First-principles data

formula  space group  system  functional  remark  result  lab value
cubic Co₃RhSi₈  Pm3̄m  -  r2SCAN  -  formation energy -0.4 eV per atom  -
BaAu5  P6/mmm  -  PBEsol  -  shear modulus 26 GPa; Young's modulus 73 GPa  -
trigonal La₄Al₃I₆  P3̄1m  -  r2SCAN  -  formation energy -1.3 eV per atom  -
hexagonal TiRuAs(112̄1)  P6̄2m  -  r2SCAN+rVV10  -  surface energy 1.6 J/m²  -
cubic Cs₂TlSbTe₃  P2₁3  -  HSE06  -  computed least direct gap 2.20 eV; computed band gap with spin-orbit coupling 1.95 eV; density 5.00 g/cm³; energy above competing phases -7 meV/atom  -
monoclinic GeS  C2/m  -  r2SCAN+D4 with independent particles and HSE06's gap, where absorption reaches 1 per μm  by direct transitions alone, 0.63 eV above the indirect gap  photon energy at which absorption reaches 1 per μm 2.11 eV  -
cubic LuZrPd₆  Fm3̄m  -  r2SCAN  -  computed band gap 0.0 eV  -
CdZnAs4  P41  temperature: 900, bands: hse06, doping: 19  Boltzmann transport at a constant relaxation time (r2SCAN's bands fitted to HSE06's, with spin-orbit coupling)  -  Seebeck coefficient with 10¹⁹ holes per cm³ at 900 K from the bands alone 486 μV/K; conductivity mass with 10¹⁹ holes per cm³ at 900 K 1.53 mₑ; complexity factor with 10¹⁹ holes per cm³ at 900 K 0.9; peak power factor with holes at 900 K for 10 fs 19.6 μW/(cm K²); peak power factor with holes at 900 K for 10 fs along the best axis 24.2 μW/(cm K²); ratio of the best axis's peak power factor with holes at 900 K to the worst axis's at that doping 1.4  -
AcTe2S  Cmcm  -  r2SCAN+rVV10  -  net magnetic moment 0.0 μB per atom  -
rhombohedral Au₃Si₄P₄H  R3m  -  r2SCAN  -  density 5.64 g/cm³; energy above competing phases 28 meV/atom; cohesive energy 3.92 eV/atom  -
OsTe2  Pa-3  -  HSE06  -  computed band gap 0.5 eV  -
AlSiCN  Pmn21  temperature: 300  r2SCAN  -  lattice thermal conductivity along c at 300 K by the Boltzmann equation in r2SCAN 235.32 W/(m K)  -
cubic Lu₃HfPt₄Sn₄  P4̄3m  -  Meep, on r2SCAN  -  contrast of the mask's dense lines 95.0 %; mask's difference in best focus between two pitches 6.7 nm  -
merenskyite (PdTe₂)  -  -  optB86b-vdW  -  volume 25 Å³ per atom  volume 23.90 Å³/atom (113 K, diffraction)
cubic Sr₄Bi₃I  Im3̄m  -  r2SCAN+rVV10  -  shear modulus 8.4 GPa; Young's modulus 23.4 GPa  -
tetragonal Be₆SnTe₈  P4̄2m  -  r2SCAN+rVV10  -  net magnetic moment 0.0 μB per atom  -